Computed values

DFT-HSE06 predicts that a two-dimensional (2D) nanosheet of GaSbSeTe2 has a theoretical VBM–CBM gap of 0.64 eV.

PBE+D3(BJ) gives CdI2-type hafnium disulfide (biaxially strained by -1% in the (0001) plane) a theoretical VBM–CBM gap of 0.80 eV. Measurements on unstrained HfS2 (1T, CdI2-type, P-3m1) find a band gap of 1.99 eV (300 K, optical absorption).

DFT-PBEsol predicts that a two-dimensional (2D) nanosheet of CdSn3O4 (at the lattice parameters of PbSn3O4) (remark: doubtful) has a theoretical VBM–CBM gap of 1.69 eV.

GW (G0W0@LDA) gives MoSSe (space group P-6m2) (remark: doubtful) a theoretical VBM–CBM gap of 1.02 eV. In the lab, MoSSe (Janus 1H monolayer, P3m1) shows an optical gap of 1.75 eV (monolayer, 77 K, photoluminescence).

DFT-r2SCAN predicts that Mo4Co3Ni5Sn4 (space group No. 215) has a theoretical VBM–CBM gap of 0.00 eV.

DFT-PBEsol gives Co2Pd2SiGe (space group No. 156) (at the lattice parameters of Co2Ni2SiGe) a theoretical VBM–CBM gap of 0.00 eV.

PBE+D3(BJ) gives PbSiC2 (space group I-42d) a theoretical VBM–CBM gap of 1.48 eV.

GW (G0W0@LDA) predicts that half-Heusler TiNiGe (space group No. 216) has a theoretical VBM–CBM gap of 0.98 eV.